First-principles data

Within PET-OMAD-S (machine-learned potential), CoNi3Si4 (space group Pm) (+4.5% biaxial strain in the (010) plane) is found to have an average volume per atom of 11.8 Å3/atom. cubic TiS2 (at p = 8 GPa) was studied in GFN1-xTB (tight binding), where its average volume per atom equals 15.9 Å3/atom. Measurements on TiS2 (C2/m) at ambient pressure find a volume of 39.12 Å³/atom (diffraction). tetragonal ordered KAgSe0.5Te0.5 (space group P4mm, #99) (-1% equibiaxial strain in (001)) was studied in PET-OMat-S (machine-learned potential), where its E_strained − E_unstrained equals 0.761 meV per atom and its mean in-plane stress (negative in compression) equals -0.422 GPa. Within PBEsol, rock-salt LaP (space group Fm-3m) (+3% biaxial strain in the (001) plane) (remark: without LO-TO splitting) is found to have a highest-frequency Γ mode without LO–TO splitting of 199 1/cm. Within rev-vdW-DF2, trigonal SbBN2 (space group P-3m1, #164) is found to have a mass density of 4.747 g cm⁻³, an average distance from each atom to its closest neighbor of 1.843 Å, a lattice parameter a of 2.861 Å, a lattice parameter c of 15.84 Å and an average Sb-site bond length (3 nearest neighbors) of 2.035 Å. orthorhombic TiVO4 (space group Cmmm, #65) was studied in PBE, where its total magnetic moment per atom equals 0.17 μB per atom. Within PBE, wurtzite ZnS (space group P63mc, #186) (+2% equibiaxial strain in (0001)) is found to have an average volume per atom of 20.8 Å3/atom. Experimentally, unstrained ZnS (P63mc) has a volume of 19.81 Å³/atom (diffraction). Within vdW-DF-C09, orthorhombic MoReS2Te2 (space group Imm2, #44) (+3% equibiaxial strain in (001)) is found to have a N(E) within ~0.4 eV of EF of 0.413 states/eV per atom. Within PBE, monoclinic Co4B3 (space group C2/c, #15) ((100)-plane biaxial strain: +3%, cell clamped out of plane) is found to have a total magnetic moment per atom of 0.22 μB per atom. Within PBE+D3(BJ), B4N3As (space group P-6m2) (on the lattice of B4N3P) is found to have an average distance from each atom to its closest neighbor of 1.572 Å and an average As-site bond length (3 nearest neighbors) of 1.572 Å. Within PBE, rhombohedral Li2TaVO6 (space group R3, #146) (+1% uniaxial strain parallel to [0001]) is found to have a reciprocal of the direction-averaged inverse hole effective mass of 2.204 m₀, an E_strained − E_unstrained of 0.581 meV per atom and a uniaxial tensile stress (negative in compression) of 1.868 GPa. Within r²SCAN, orthorhombic SrPbTi2O6 (space group Imm2, #44) (+1.5% uniaxial strain parallel to [001]) is found to have a computed VBM–CBM gap of 2.62 eV. Experimentally, Pb0.5Sr0.5TiO3 (alloy) has an optical gap of 3.55 eV (film). Within rev-vdW-DF2, hexagonal SnSe (space group P63mc, #186) is found to have an energy per atom referenced to the Pnma structure of 165.4 meV per atom. Ti2RuFeO6 (space group R3) was studied in BLYP, where its computed VBM–CBM gap equals 0.62 eV. Within SevenNet-l3i5+D3(BJ) (machine-learned potential), trigonal YLuO3 (space group P3m1, #156) is found to have an average volume per atom of 13.0 Å3/atom. Within PET-OMat-S (machine-learned potential), Pb3ZrNb2O9 (space group Cmmm) is found to have an average volume per atom of 14.2 Å3/atom. scheelite-type CaMoO4 was studied in PBEsol (remark: without LO-TO splitting), where its highest-frequency Γ mode without LO–TO splitting equals 879 1/cm. In experiments on CaMoO4 (I41/a), the highest zone-centre phonon is 880 cm⁻¹ (scheelite, powder, Raman). HfGeSi4N8 (space group R3m) (-2% biaxial strain in the (10-10) plane) was studied in optB88-vdW, where its computed min. direct gap equals 1.654 eV. AlIn (space group P-6m2) was studied in PBE+D3 (remark: doubtful), where its average electron speed at the Fermi level equals 15.46 10⁵ m/s. Within PBE, trigonal YScGaN3 (space group P3m1, #156) ((0001)-plane biaxial strain: -3%, cell clamped out of plane) is found to have an E_strained − E_unstrained of 33.24 meV per atom and a mean in-plane stress (negative in compression) of -15.60 GPa. tetragonal Sr2HfTaO6 (space group P4/mmm, #123) was studied in MACE-MPA-0 (machine-learned potential) (remark: without LO-TO splitting), where its highest-frequency Γ mode without LO–TO splitting equals 681 1/cm. Within PBEsol, L12 TiZn3 is found to have a compression modulus of 116 GPa. Within PBE, a freestanding sheet of ScSbTe3 is found to have an average distance from each atom to its closest neighbor of 2.908 Å, a vertical distance between the top and bottom atoms of 7.222 Å, a lattice parameter a of 4.189 Å, a b of 7.456 Å and an average Sc-site bond length (6 nearest neighbors) of 2.962 Å. hexagonal YGaO3 (space group P63/mmc, #194) was studied in PBEsol, where its compression modulus equals 182 GPa.